First-principles data

Crystal  Space group  Case  Functional  Result  measured
Ba3Zn5In2O11  F-43m  -  G0W0 with spin-orbit coupling  computed E_gap 3.82 eV  -
Ag2HgGeSe4  #31  -  HSE06  computed minimum vertical gap between the valence and conduction bands 0.58 eV; computed energy gap including spin-orbit interaction 0.53 eV  -
chalcopyrite BeSnP2  -  Ni interstitial defect (Ni_i)  the study of a defect (r2SCAN, against HSE06's band edges)  defect formation energy at mid-gap under the most favorable growth conditions 1.75 eV; energy to form the interstitial from its elemental reservoir at a mid-gap Fermi level 1.18 eV  -
α-silver gallium oxide  #166  -  HSE06  computed minimum vertical gap between the valence and conduction bands 3.45 eV; computed energy gap including spin-orbit interaction 2.02 eV; volumetric mass density 7.23 g/cm^3; energy relative to competing phases -36 meV atom⁻¹  optical gap = 2.4 eV (powder, optical onset); AgGaO2 (Pna21): band gap = 2.2 eV (powder)
ordered In1.5Ga0.5O3 (21-34)  #148  -  r2SCAN  specific surface energy 1.31 J/m²  -
UCl4F  #87  -  r2SCAN+rVV10  formation enthalpy -2.34 eV atom⁻¹  -
FeCrTeO6  #102  -  r2SCAN+rVV10  V/N 10.5 Å³ per atom  -
ordered Hf0.5Zr0.5O2  #2  -  r2SCAN  shear elastic modulus 98 GPa; modulus of elasticity 251 GPa  -
AgZnGaS3 (010)  #8  atoms: as cut  band alignment in G0W0 (on r2SCAN's bands)  G0W0 ionization potential 5.93 eV; EA (G0W0) 3.78 eV  -
InB3O6  #146  -  r2SCAN  total magnetic moment per atom 0.00 Bohr magnetons per atom  -
CdZn15Be16Te32  I-4m2  (100) surface  r2SCAN  specific surface energy 0.46 J/m²  -
FeNb3Se6  #182  -  r2SCAN  volumetric mass density 6.59 g/cm^3; energy relative to competing phases 5 meV atom⁻¹; E_coh per atom 4.84 eV atom⁻¹; DOS at the Fermi level 0.49 per eV per atom  -
Ir2Pt  #164  -  RPA on RPBE's orbitals, for r2SCAN+rVV10's lowest face  RPA surface energy 2.24 J/m²  -
Sc2SiSe  #63  -  r2SCAN  energy cost of the most favourable interchange of two atoms of different species 4.87 eV  -
Ca8GaCr7F40  #2  -  r2SCAN+U  formation enthalpy -3.55 eV atom⁻¹  -
δ′-dititanium nitride  -  -  r2SCAN  total magnetic moment per atom 0.00 Bohr magnetons per atom  -
serpentine Ni3Ge2O5(OH)4 (10-10)  #157  -  r2SCAN+U+rVV10  VBM depth below vacuum 6.52 eV  -
Ti3Zn3N  #227  species: O2  r2SCAN  energy liberated on incorporation of O2 9.56 eV per molecule; relative mass taken up as O2 in the first step 6.4 %  -
S8O (cyclooctasulfur monoxide)  #29  (110)-oriented surface  r2SCAN+rVV10  VBM depth below vacuum 6.28 eV  -
BaAg2SiS4  #23  -  HSE06  computed minimum vertical gap between the valence and conduction bands 2.24 eV; computed energy gap including spin-orbit interaction 1.96 eV  BaAg2SiS4 (tetragonal, I-42m): band gap = 2.2 eV; BaAg2SiS4 (I-42m): smallest direct gap = 2.7 eV (powder, diffuse reflectance)
V2InC  #194  -  PBEsol  computed E_gap 0.00 eV  -
IrB (iridium monoboride)  #187  interstitial B (B_i)  r2SCAN  ΔV on adding one B atom 10.8 Å^3; change in the cell's net magnetic moment due to a single boron interstitial 0.00 Bohr magnetons  -
alpha-PbO2-type germania  #60  -  r2SCAN  elongation of the equilibrium crystal habit 1.019; flatness of the minimum-surface-energy crystal shape 1.16; relative area of the most exposed facet family in the Wulff construction 31 %; surface energy weighted by Wulff facet area fractions 1.41 J/m²; formation energy of a 5 nm nanoparticle -1.680 eV atom⁻¹; sphericity Ψ of the equilibrium particle shape 0.95  -
BiAuO2  #11  -  HSE06 with spin-orbit coupling  difference between the direct and fundamental band gaps (HSE06+SOC) 0.64 eV; HSE06 band gap reduction due to spin-orbit coupling 0.27 eV  -
Ti2AlN (10-10)  #194  -  the study of adsorption in HSE06+D4 (starting from r2SCAN's structures)  H adsorption energy (HSE06+D4) -0.95 eV; ΔE_ads(OH) at the HSE06-D4 level -1.94 eV; difference in adsorption energies (H minus OH) at the HSE06-D4 level 0.99 eV  -
CaY2O2  I4/mmm  (103) surface  r2SCAN+rVV10  specific surface energy 0.78 J/m²  -
Sr3O(CO4)  #140  -  r2SCAN  V/N 12.9 Å³ per atom  -
Nb5N6  #193  -  r2SCAN  B0 288 GPa  -
Ca4IrO6  #167  -  HSE06  V/N 12.8 Å³ per atom  volume = 12.59 Å³/atom (293 K, diffraction)
La2W19O57  #2  -  r2SCAN  formation enthalpy -2.43 eV atom⁻¹  -
In2TeSe2  #109  -  r2SCANh  total magnetic moment per atom 0.00 Bohr magnetons per atom  -
Zr4GaP  #124  -  r2SCAN+rVV10  total magnetic moment per atom 0.00 Bohr magnetons per atom  -